First-principles data

| formula | symmetry | case | theory | remark | result | experiment |
|---|---|---|---|---|---|---|
| A15 Nb$_3$Ga | Pm$\bar{3}$n, cubic | - | BLYP | - | volume 18.2 Å³/atom | volume = 17.21 Å³/atom (diffraction) |
| Co$_3$NiCu$_3$In | P$\bar{6}$m2, hexagonal | - | PET-OMat-S (machine-learned potential) | without LO-TO splitting | top optical phonon 273 cm-1 | - |
| antiferrodistortive SrTiO$_3$ | - | under uniaxial strain of +1% in the [001] direction | HSE06+D3(BJ)-ATM | - | calculated band gap 3.48 eV | unstrained SrTiO3 (perovskite, I4/mcm): band gap = 3.22 eV (single crystal, 8 K, photoluminescence) |
| Ge3Sn | C2/m | - | PBE | - | density 5.204 g/cm³; mean distance to the nearest neighbour 2.544 Å; lattice constant a 8.475 Å; lattice constant b 8.481 Å; lattice constant c 7.312 Å; β of the conventional cell 125.2 ° | - |
| AgBiO$_2$ | P4mm, tetragonal | - | PBE+D3(BJ) | - | volume 15.1 Å³/atom | - |
| Ge$_2$SiC | P3m1, trigonal | - | GFN1-xTB (tight binding) | - | density of states within about 0.2 eV of the Fermi level 0.453 states/eV per atom; mean Fermi velocity 5.226 10⁵ m/s | - |
| Mg$_2$OsH$_6$ | Fm$\bar{3}$m, cubic | -1% isotropic strain within the (111) plane | PW91 | - | energy relative to the unstrained cell 1.190 meV/atom; mean in-plane stress, positive in tension -1.781 GPa | - |
| Co2AgPd | P-6m2 | +0.8% uniaxial strain along [1-100] | PBE | - | net moment 0.97 μB/atom | - |
| TaN | P$\bar{6}$2m, hexagonal | - | PW91 | - | density of states within about 0.2 eV of the Fermi level 0.095 states/eV per atom | - |
| PdNiSi$_2$ | P2$_1$, monoclinic | -1% isotropic strain within the (010) plane | PBE | - | volume 13.0 Å³/atom | - |
| PbSiGe$_6$ | Amm2, orthorhombic | - | PBEsol | - | volume 25.2 Å³/atom | - |
| ordered Sn$_{0.5}$Si$_{1.5}$Ge$_3$Pb | P31m, trigonal | -2.4% biaxial strain parallel to (0001), zero out-of-plane strain | r²SCAN | - | mean distance to the nearest neighbour 2.483 Å; shortest distance from Pb to its first shell of neighbours 2.609 Å; longest distance from Pb to its first shell of neighbours 2.650 Å | - |
| YSc$_2$Ga$_3$N$_6$ | Cm, monoclinic | - | PBEsol | - | hole mass (harmonic mean over directions) 0.721 m_e | - |
| AgCuPdSn | R3m, rhombohedral | under 6 GPa pressure | PBEsol | - | volume 15.3 Å³/atom | - |
| ordered Hf$_{0.5}$Zr$_{0.5}$In$_3$ | I4mm, tetragonal | - | PET-OMat-S (machine-learned potential) | - | shear modulus (Hill average) 32.43 GPa; Young's modulus (Hill average) 85.05 GPa; elastic constant C11 126.8 GPa; elastic constant C12 46.26 GPa; elastic constant C13 49.31 GPa; elastic constant C33 133.5 GPa | - |
| MoMn5Ir2 | Amm2 | -1.6% biaxial strain in the (010) plane | PBEsol | - | volume 11.8 Å³/atom | - |